DFT (PBE) predicts that cubic CuLiS8Ti4 [F-43m] (uniaxial [111] strain of -2%) has a lattice parameter a of 10.05 Å, a density of 3.389 g cm⁻³, an average nearest-neighbor distance of 2.328 Å, a shortest bond length from Cu to its first coordination sphere of 2.256 Å, a maximum first-shell Cu–neighbour separation r_max of 2.266 Å and a mean strain normal to the load axis of 0.626 %.
DFT (PBEsol) gives an atomically thin sheet of PtS4Zr a lattice parameter a of 3.586 Å, a b-axis length of 5.816 Å, an average nearest-neighbor distance of 2.434 Å, a thickness excluding van der Waals radii of 3.000 Å, a shortest bond length from Zr to its first coordination sphere of 2.545 Å and a maximum first-shell Zr–neighbour separation r_max of 2.554 Å.
DFT-LDA gives monoclinic O10SbTa2V [Pm] (external pressure of 5 GPa) a lattice parameter a of 6.063 Å, a b-axis length of 3.676 Å, a c-axis lattice parameter of 7.066 Å, a density of 7.346 g cm⁻³, an average nearest-neighbor distance of 1.877 Å and a shortest bond length from O to its first coordination sphere of 1.765 Å.
DFT (PBEsol) predicts that monoclinic Se4SiSn [C2] (-0.5% (001) biaxial strain) has a lattice parameter a of 5.757 Å, a b-axis length of 11.69 Å, a c-axis lattice parameter of 10.88 Å, a density of 4.216 g cm⁻³, an average nearest-neighbor distance of 2.353 Å and a shortest bond length from Si to its first coordination sphere of 2.264 Å.
DFT (PBEsol) predicts that monoclinic HfO8TiV2 [P2] (external pressure of 3 GPa) has a lattice parameter a of 5.361 Å, a b-axis length of 5.374 Å, a c-axis lattice parameter of 5.447 Å, a density of 5.536 g cm⁻³, an average nearest-neighbor distance of 1.908 Å and a shortest bond length from V to its first coordination sphere of 1.874 Å.
DFT (PBE) predicts that hexagonal Al3C3Ti [P63/mmc] (+2% (0001) biaxial strain) has a lattice parameter a of 3.376 Å, a c-axis lattice parameter of 16.16 Å, a density of 3.432 g cm⁻³, an average nearest-neighbor distance of 2.060 Å, a shortest bond length from Al to its first coordination sphere of 1.949 Å and a maximum first-shell Al–neighbour separation r_max of 2.062 Å.
PBE+D3(BJ) gives monoclinic BiSbTe3 [C2/m] a lattice parameter a of 15.42 Å, a b-axis length of 4.283 Å, a c-axis lattice parameter of 9.634 Å, a density of 7.467 g cm⁻³, an average nearest-neighbor distance of 2.950 Å and a lattice parameter β (conventional cell) of 94.13 °.
DFT (PBE) predicts that monoclinic Ag2O7P2Pd [C2/c] has a lattice parameter a of 16.49 Å, a b-axis length of 5.680 Å, a c-axis lattice parameter of 8.622 Å, a density of 4.755 g cm⁻³, an average nearest-neighbor distance of 1.715 Å and a lattice parameter β (conventional cell) of 120.9 °. When it is measured, a = 15.739, b = 5.718, c = 8.187 Å (single crystal, 293 K, single-crystal X-ray diffraction, on the paper's own axes).
PBE+D3(BJ) gives Pt2Te3 [R-3m] (+3.6% uniaxial strain along [0001]) a lattice parameter a of 3.990 Å, a c-axis lattice parameter of 51.76 Å, a density of 10.79 g cm⁻³, an average nearest-neighbor distance of 2.662 Å, a shortest bond length from Pt to its first coordination sphere of 2.617 Å and a maximum first-shell Pt–neighbour separation r_max of 2.736 Å. When unstrained Pt2Te3 (rhombohedral, R-3m) is measured, a = 4.003, c = 50.89 Å (hexagonal axes).
DFT (PBEsol) predicts that orthorhombic Al2TaTi [Pmmm] (external pressure of 3 GPa) has a lattice parameter a of 2.796 Å, a b-axis length of 4.039 Å, a c-axis lattice parameter of 5.567 Å, a density of 7.469 g cm⁻³, an average nearest-neighbor distance of 2.771 Å and a shortest bond length from Al to its first coordination sphere of 2.758 Å.
DFT (PBE) predicts that hexagonal Ni2In [P63/mmc] has a lattice parameter a of 4.320 Å, a c-axis lattice parameter of 5.258 Å, a density of 9.076 g cm⁻³, an average nearest-neighbor distance of 2.539 Å, a shortest bond length from In to its first coordination sphere of 2.494 Å and a maximum first-shell In–neighbour separation r_max of 2.819 Å. Experiment gives Ni2In (P63/mmc) a = 4.179, c = 5.131 Å (ε, NiAs (B8) type, 33.3 at.% In).
DFT-LDA gives CrNiAs [P-62m] a lattice parameter a of 5.865 Å, a c-axis lattice parameter of 3.605 Å, a density of 8.610 g cm⁻³, an average nearest-neighbor distance of 2.311 Å, a shortest bond length from Cr to its first coordination sphere of 2.430 Å and a maximum first-shell Cr–neighbour separation r_max of 3.059 Å. Experimentally, it has a = 6.102, c = 3.654 Å (diffraction).
DFT (PBE) gives rhombohedral Ge7Si4Sn3 [R3m] (+1.5% (0001) biaxial strain) a lattice parameter a of 4.207 Å, a c-axis lattice parameter of 70.79 Å, a density of 4.485 g cm⁻³, an average nearest-neighbor distance of 2.489 Å, a shortest bond length from Ge to its first coordination sphere of 2.416 Å and a maximum first-shell Ge–neighbour separation r_max of 2.688 Å.
DFT (PBEsol) predicts that monoclinic O5SbTa [Pm] has a lattice parameter a of 3.865 Å, a b-axis length of 3.834 Å, a c-axis lattice parameter of 6.744 Å, a density of 6.586 g cm⁻³, an average nearest-neighbor distance of 1.924 Å and a lattice parameter β (conventional cell) of 105.1 °.
DFT (PBE) predicts that rhombohedral N2TiZr [R-3m] (-1.2% (0001) biaxial strain) has a lattice parameter a of 3.102 Å, a c-axis lattice parameter of 15.45 Å, a density of 6.465 g cm⁻³, an average nearest-neighbor distance of 2.181 Å, a shortest bond length from Zr to its first coordination sphere of 2.260 Å and a maximum first-shell Zr–neighbour separation r_max of 2.260 Å.
DFT (PBE) gives Ge3Si3N8 [Imm2] (+1.5% uniaxial strain along [100]) a lattice parameter a of 5.768 Å, a b-axis length of 5.711 Å, a c-axis lattice parameter of 8.003 Å, a density of 5.218 g cm⁻³, an average nearest-neighbor distance of 1.875 Å and a shortest bond length from N to its first coordination sphere of 1.818 Å.
DFT (PBE) gives rhombohedral AlGaO6Sc2 [R-3] (external pressure of 15 GPa) a lattice parameter a of 5.145 Å, a c-axis lattice parameter of 12.66 Å, a density of 4.851 g cm⁻³ and an average nearest-neighbor distance of 1.906 Å.
DFT (PBE) gives NbTa3Si4 [Pmmm] a lattice parameter a of 3.564 Å, a b-axis length of 4.708 Å, a c-axis lattice parameter of 7.552 Å, a density of 9.801 g cm⁻³ and an average nearest-neighbor distance of 2.596 Å.
DFT (PBE) predicts that tetragonal CaF2Na2O [P4/mmm] (uniaxial [001] strain of +1%) has a lattice parameter a of 4.697 Å, a c-axis lattice parameter of 4.641 Å, a density of 2.272 g cm⁻³, an average nearest-neighbor distance of 2.320 Å, a shortest bond length from Ca to its first coordination sphere of 2.320 Å and a maximum first-shell Ca–neighbour separation r_max of 2.348 Å.
PBE+U gives Eu5B4P6 [P4/mbm] a lattice parameter a of 8.561 Å and a c-axis lattice parameter of 8.143 Å.
r2SCAN+D3(BJ) predicts that rhombohedral yttrium monochloride [R-3m] has a lattice parameter a of 3.734 Å, a c-axis lattice parameter of 27.79 Å, a density of 3.692 g cm⁻³ and an average nearest-neighbor distance of 2.761 Å.
DFT-LDA predicts that monoclinic GeN4Si2 [P21/m] (+2% (001) biaxial strain) has a lattice parameter a of 7.845 Å, a b-axis length of 3.005 Å, a c-axis lattice parameter of 7.670 Å, a density of 3.940 g cm⁻³, an average nearest-neighbor distance of 1.745 Å and a shortest bond length from Si to its first coordination sphere of 1.723 Å.
DFT (PBE) predicts that Pd7Ni6Hg6Al7 [R-3] has a lattice parameter a of 16.10 Å and a c-axis lattice parameter of 5.352 Å.
DFT (PBEsol) gives cubic Cs2F6MnTl [Fm-3m] a lattice parameter a of 9.122 Å, a density of 5.592 g cm⁻³ and an average nearest-neighbor distance of 2.276 Å.
PBE+D3(BJ) gives trigonal MoSe6SnTa [P3m1] (external pressure of 4 GPa) a lattice parameter a of 3.493 Å, a c-axis lattice parameter of 17.38 Å, a density of 7.861 g cm⁻³, an average nearest-neighbor distance of 2.597 Å and an average distance from the Mo site to its 6 nearest neighbors of 2.560 Å.
PBE+D3(BJ) predicts that NbWSe3Te [P3m1] has a lattice parameter a of 3.386 Å, a c-axis lattice parameter of 12.98 Å, a density of 8.261 g cm⁻³, an average nearest-neighbor distance of 2.595 Å, a shortest bond length from W to its first coordination sphere of 2.554 Å and a maximum first-shell W–neighbour separation r_max of 2.557 Å.
DFT (PBE) gives orthorhombic GeIr3PdSi [Pmma] a lattice parameter a of 5.501 Å, a b-axis length of 3.894 Å, a c-axis lattice parameter of 8.171 Å, a density of 14.87 g cm⁻³, an average nearest-neighbor distance of 2.501 Å and a shortest bond length from Ge to its first coordination sphere of 2.477 Å.
DFT-LDA gives TaTiN2 [P4/mmm] (+1.6% biaxial strain in the (001) plane) a lattice parameter a of 3.077 Å, a c-axis lattice parameter of 4.247 Å, a density of 10.61 g cm⁻³, an average nearest-neighbor distance of 2.124 Å, a shortest bond length from N to its first coordination sphere of 2.124 Å and a maximum first-shell N–neighbour separation r_max of 2.175 Å.
DFT (PBEsol) predicts that CaHF [F-43m] has a lattice parameter a of 5.398 Å, a density of 2.538 g cm⁻³ and an average nearest-neighbor distance of 2.337 Å.
DFT (PBE) gives hexagonal Co5HfPr [P63/mmc] a lattice parameter a of 4.889 Å and a c-axis lattice parameter of 20.09 Å.
PBE+D3(BJ) predicts that trigonal sulfur [P3221] (uniaxial [1-100] strain of +3%) (remark: doubtful) has a lattice parameter a of 4.360 Å.
PBE+D3(BJ) gives CuBiSe2 [Pmmn] (+0.8% biaxial strain in the (010) plane) a lattice parameter a of 3.976 Å, a b-axis length of 4.100 Å, a c-axis lattice parameter of 11.34 Å, a density of 7.730 g cm⁻³, an average nearest-neighbor distance of 2.687 Å and a shortest bond length from Bi to its first coordination sphere of 2.967 Å.